Calculated properties

At the hybrid DFT (HSE06) level, CsCu2S2TaTe2 (Ama2) shows a calculated min. direct gap of 2.29 eV.

At the hybrid DFT (HSE06) level, O3PdSr (Pnma) shows a calculated min. direct gap of 2.71 eV.

According to hybrid DFT (HSE06), titanium dioxide (TiO2) (P21/c) has a calculated min. direct gap of 3.95 eV, a mass per unit volume of 4.35 g/cm^3 and a formation energy ΔEcp relative to the most competing phases of 33 meV per atom. Measurements on TiO2 (anatase, I41/amd) find a smallest direct gap of 3.98 eV (experiment quoted from earlier work). Measurements on TiO2 (α) find a density of 4.14 g/cm³.

According to hybrid DFT (HSE06), delafossite copper indium oxide (R-3m) has a calculated min. direct gap of 2.68 eV.

According to hybrid DFT (HSE06), scandium oxyorthosilicate (Sc2SiO5) (P21/c) has a calculated min. direct gap of 6.22 eV.

At the hybrid DFT (HSE06) level, Be2CuGaHg2Te6 (P2221) shows a calculated min. direct gap of 1.53 eV.

According to hybrid DFT (HSE06), hexagonal yttrium oxysulfide (P-3m1) has a calculated min. direct gap of 4.41 eV and a calculated band-gap energy (incl. SOC) of 4.12 eV. When Y2O2S (P-3m1) is measured, the band gap is 4.6 eV.

At the hybrid DFT (HSE06) level, CdF2H6N2 (C2) shows a calculated min. direct gap of 6.35 eV.